Simulation summary

Task: estimate the PBE+D3(BJ) result for orthorhombic Ca$_2$ZnBi$_2$ (space group Ibam).
Answer: cell volume per atom 29.5 Å^3/atom

Q: What does DFT (PBE) give for orthorhombic PdNiSi$_2$ (space group Pmn2$_1$)?
A: The DOS within ~0.2 eV of E$_F$ is 0.267 states/eV per atom.

Task: estimate the r2SCAN meta-GGA result for trigonal Pb$_3$Si$_5$C$_4$ (space group P3m1) (under 12 GPa pressure).
Answer: DOS within ~0.4 eV of E$_F$ 0.177 states/eV per atom

Task: estimate the DFT-LDA result for CuPt-type copper thiogallate.
Answer: E − E(I$\bar{4}$2d) 159.9 meV/atom

Task: estimate the DFT (PBEsol) result for monoclinic Na$_4$FeO$_3$ (space group Cc) (FM ordering).
Answer: magnetic moment per atom 0.50 Bohr magnetons per atom

Q: What does HSE06 hybrid DFT give for B20 cobalt monosilicide (under 6 GPa pressure)?
A: The calculated E$_g$ is 0.00 eV.

Q: What does DFT (PBEsol) give for tetragonal Pb$_3$Hf$_2$O$_7$ (space group I4/mmm)?
A: The cell volume per atom is 14.7 Å^3/atom.

Q: What does DFT (PBEsol) give for monoclinic Si$_3$GeC$_2$ (space group Cc) (-2.4% (001) biaxial strain)?
A: The strain energy per atom is 21.08 meV/atom and the direction-averaged in-plane stress σ$_{ip}$ (positive for tension) is -10.62 GPa.

Task: estimate the r2SCAN meta-GGA result for FeAl (space group Pm-3m).
Answer: magnetic moment per atom 0.91 Bohr magnetons per atom

Task: estimate the DFT (PBEsol) result for NiAs-type rhodium monotelluride.
Answer: second-order elastic constant C$_{33}$ 239.6 GPa and second-order elastic constant C$_{44}$ 35.74 GPa

Q: What does r2SCAN meta-GGA give for NbTi3Si4 (space group Pmmm)?
A: The cell volume per atom is 14.8 Å^3/atom.

Q: What does rev-vdW-DF2 give for rhombohedral elemental antimony (initialized in the R$\bar{3}$m phase) (remark: doubtful)?
A: The DOS within ~0.4 eV of E$_F$ is 0.182 states/eV per atom.

Q: What does DFT (PBEsol) give for trigonal GaAlN$_2$ (space group P3m1)?
A: The calculated lowest direct bandgap is 2.642 eV.

Task: estimate the PET-OMat-S (machine-learned potential) result for hexagonal CrFeB$_4$ (space group P$\bar{6}$m2) (ε_[1$\bar{1}$00] = -2%, uniaxial).
Answer: cell volume per atom 7.8 Å^3/atom

Q: What does DFT (PBE) give for Al3NP2 (space group P3m1) (on the lattice of Ga3NP2)?
A: The lowest optical phonon frequency at Γ (imaginary shown as negative) is 97.40 cm^-1.

Task: estimate the DFT (PBE) result for monoclinic Ni$_4$GeSi$_3$ (space group Pm) (+2.4% (010) biaxial strain).
Answer: cell volume per atom 12.7 Å^3/atom

Q: What does DFT-LDA give for trigonal Al$_4$Se$_3$S (space group P3m1) ((0001) in-plane biaxial strain of +3%, no out-of-plane cell relaxation)?
A: The directionally averaged hole effective mass (harmonic mean) is 0.423 mₑ.

Q: What does HSE06+D4 give for rhombohedral MgInAlO$_4$ (space group R3m) (ε_[1$\bar{1}$00] = -1%, uniaxial)?
A: The calculated lowest direct bandgap is 4.286 eV.

Task: estimate the DFT (PBEsol) result for tetragonal NaBiTe$_2$ (space group I4$_1$/amd).
Answer: average electron effective mass 0.06 mₑ

Q: What does GFN1-xTB (tight binding) give for Si2CGe (space group P3m1)?
A: The cell volume per atom is 16.5 Å^3/atom.

As measured, PbHfO3 (Pbam) has a volume of 14.12 Å³/atom (diffraction).
Q: What does SevenNet-0 (machine-learned potential) give for PbHfO3 (space group P4mm)?
A: The cell volume per atom is 14.6 Å^3/atom.

In the lab, AlP (F-43m) shows a Debye temperature of 687 K (300 K). In the lab, AlP (zincblende, F-43m) shows a Knoop hardness of 500 kgf/mm².
Task: estimate the r²SCAN+D3(BJ) result for cubic aluminum monophosphide (space group Pa$\bar{3}$).
Answer: Poisson's ratio (Hill) 0.232, empirical-model Hv 8.934 GPa, polycrystalline longitudinal elastic wave velocity v$_l$ 8.088 km/s, transverse elastic wave velocity in the polycrystal 4.780 km/s and Debye characteristic temperature from elastic data 595.2 K

Task: estimate the DFT (PBEsol) result for BiGeSbTe4 (space group I-4m2).
Answer: cell volume per atom 31.3 Å^3/atom

Q: What does DFT-LDA give for hexagonal Ge$_2$SiC (space group P$\bar{6}$m2) (under 4 GPa pressure)?
A: The cell volume per atom is 14.6 Å^3/atom.

Experimentally, Cu2PbGeS4 (phase not stated) has a band gap of 1.55 eV (trigonal).
Q: What does LAK give for Cu2PbGeS4 (space group I-4)?
A: The calculated E$_g$ is 1.07 eV.

Task: estimate the rSCAN result for cubic Al$_2$Mo (space group Fm$\bar{3}$m) (same cell size and shape as Al$_2$Cu).
Answer: DOS within ~0.2 eV of E$_F$ 0.694 states/eV per atom, ⟨v$_F$⟩ 4.987 10⁵ m/s and spin polarization near the Fermi level -23.11 %

Q: What does GLLB-SC give for ScCu2InO4 (space group C2/m) (+0.75% uniaxial strain along [001])?
A: The average electron effective mass is 0.52 mₑ.

Q: What does GFN1-xTB (tight binding) give for orthorhombic Mo$_3$WS$_8$ (space group Pmm2) (+1.6% (010) biaxial strain) (remark: doubtful: it relaxed to a cell whose proportions differ from the given one's by over 8%)?
A: The calculated E$_g$ is 0.77 eV.

Q: What does DFT-LDA give for rhombohedral Sc$_3$GaO$_6$ (space group R3)?
A: The E$_f$ is -3.65 eV/atom.

Task: estimate the PBE+D3(BJ) result for trigonal hafnium(IV) telluride (space group P$\bar{3}$m1) (+2.4% (0001) biaxial strain).
Answer: cell volume per atom 29.6 Å^3/atom

Q: What does DFT (PBE) give for cubic InCuNiSn (space group F$\bar{4}$3m) (same cell size and shape as AuCuNiSn)?
A: The DOS within ~0.2 eV of E$_F$ is 0.472 states/eV per atom, the ⟨v$_F$⟩ is 7.213 10⁵ m/s and the largest single-site spin moment (m$_{max}$) is 0.000 μ_B.

Task: estimate the PBE+D4 result for rhombohedral CsNaF$_2$ (space group R$\bar{3}$m).
Answer: calculated E$_g$ 5.41 eV